DFT results

Formula & Symmetry & Functional & Volume [Å³/atom] & experimental value \\
\hline
GaTaO4 & C2/m & r2SCAN & 12.4 & - \\
Nb$_7$Mo$_5$ & #65 & r2SCAN & 16.9 & - \\
CeCoSiH & #129 & r2SCAN & 14.6 & - \\
Sc$_4$Co$_3$Pt & #47 & r2SCAN & 16.2 & - \\
TaV$_4$B$_6$ & #65 & r2SCAN & 9.1 & - \\
Li2SrCeCl8 & P2/m & r2SCAN+rVV10 & 26.5 & - \\
VIr$_2$Pt & #40 & r2SCAN & 14.0 & - \\
LaCuMgFeO6 & Pc & r2SCAN+U & 11.1 & - \\
PrPS$_4$ & #142 & r2SCAN & 24.7 & volume 24.02 Å³/atom (diffraction) \\
HfFeC & #189 & r2SCAN & 11.2 & - \\
Tl$_2$AcPuO$_6$ & #12 & r2SCAN+U & 17.6 & - \\
NaScNb(PO$_4$)$_3$ & #161 & r2SCAN & 13.6 & - \\
CsTlCuCl4 & P21/m & r2SCAN+rVV10 & 29.0 & - \\
K$_4$Mn$_3$F$_{12}$ & #141 & r2SCAN+U & 15.0 & volume 14.97 Å³/atom (diffraction) \\
ZrRh$_4$Sn$_6$ & #121 & r2SCAN & 20.7 & - \\
Eu$_2$SiN$_3$ & #64 & r2SCAN & 13.9 & volume 13.94 Å³/atom (200 K, diffraction) \\